Calculated properties

AuKSe [#63], ISPIN = 1 by r2SCAN+rVV10 -> density 6.11 g/cm³, cohesive energy 3.28 eV atom⁻¹
SnPt$_{24}$Ca$_{7}$O$_{48}$ [#65] by r²SCAN -> density 10.18 g/cm³, ΔE vs. competing phases 24 meV/atom, cohesive energy 4.81 eV atom⁻¹, density of states at the Fermi energy 0.20 per eV per atom
Cu2HgSnSe3S [Cm], (100) surface by r²SCAN -> surface energy per unit area 0.39 J/m2
TiZr$_{3}$Ba$_{4}$O$_{12}$(112) surface [#229] by r2SCAN+rVV10 -> surface energy per unit area 1.56 J/m2
Mg2GeO4 [Pnma], Ga on Ge's site by r2SCAN, against HSE06's band edges -> acceptor level above the VBM 2.03 eV, distance of the deepest charge transition level from the closer band edge 2.03 eV
HfAl2Ge [I-4m2], (112) surface by r2SCAN+rVV10 -> electron work function 4.28 eV
V$_{4}$Ta$_{11}$ [#136], interstitial Be (Be$_{\mathrm{i}}$) by r²SCAN -> binding energy (BE) of one additional Be atom -1.93 eV, lattice volume expansion due to a single beryllium interstitial 10.4 Å³, change in the cell's net magnetic moment due to a single beryllium interstitial 0.00 μB
Dy$_{2}$CoSi$_{2}$ [C2/m, monoclinic] by r²SCAN -> volume per atom 18.7 Å3/atom; vs measured: volume 18.75 Å³/atom (diffraction)
ZnCo$_{2}$Hf$_{2}$(013) surface [#71] by r²SCAN -> surface energy per unit area 2.16 J/m2
RuHoSi$_{2}$ [#11] by r²SCAN (remark: +1.70 eV on another face) -> r2SCAN adsorption energy of H relative to that of CO 0.81 eV
IrY$_{3}$O$_{6}$ [#148] by PBE0 -> net magnetic moment μ 0.00 μB per atom
Ni2Mn3O8 [Pmn21] by r2SCAN+U+rVV10 -> volume per atom 9.9 Å3/atom
Rh$_{5}$Ti$_{3}$ [#55] by r²SCAN -> current spin polarisation (positive for majority spin) 0.00 %, ħω_p (minimum over directions) 2.90 eV, largest plasma energy ħω_p along any direction 3.33 eV, ρλ 18.7 10⁻¹⁶ Ω m², best-axis ρλ product 15.9 10⁻¹⁶ Ω m², ρλ along the worst axis 22.8 10⁻¹⁶ Ω m²
Sn$_{3}$Ca(211) surface [#221] by r²SCAN -> electron work function 3.65 eV
Sn$_{2}$ZrF$_{8}$(001) surface [#12] by r2SCAN+rVV10 -> ionization potential (IP) 6.37 eV
In$_{2}$AuNi(02$\bar{2}$1) surface [#164], ISPIN = 1 by r²SCAN -> surface energy per unit area 1.00 J/m2
Ba$_{3}$V$_{2}$O$_{8}$ (barium orthovanadate) [#166] by r2SCAN+rVV10 -> net magnetic moment μ 0.00 μB per atom
SrNaP(11$\bar{2}$2) surface [#189] by r²SCAN (remark: perhaps lowered by a distortion) -> surface energy per unit area 0.77 J/m2
K$_{2}$SbF$_{5}$ (potassium pentafluoroantimonate(III)) [#63] by r²SCAN -> volume per atom 16.9 Å3/atom; vs measured: volume 17.31 Å³/atom (diffraction)
SnTe (tin(II) telluride) [#62], interstitial Pb (Pb$_{\mathrm{i}}$) by the study of a defect in DD-RSH-CAM (with r2SCAN+rVV10's lattice and size correction) -> DD-RSH-CAM depth of the defect's deepest level from the nearer band edge 0.10 eV
La8V7TcO32 [P1] by HSE06 (remark: the magnetic order is undecided) -> largest atom-resolved magnetic moment 0.92 μB, saturation magnetization 0.03 T
InFe$_{2}$Y$_{6}$ [#71] by r²SCAN (remark: the magnetic order is undecided) -> largest atom-resolved magnetic moment 2.47 μB, saturation magnetization 0.10 T, magnitude of the spin polarisation P at the Fermi energy 21 %, magnetic energy difference ΔE = E$_{other}$ − E$_{FM}$ (lowest-energy other order) 3 meV per magnetic atom
In$_{2}$MnCd$_{4}$Te$_{8}$ [#119] by HSE06 -> calculated minimum direct energy gap 1.59 eV
HfCdTlF$_{7}$ [#63] by PBE0 -> volume per atom 16.4 Å3/atom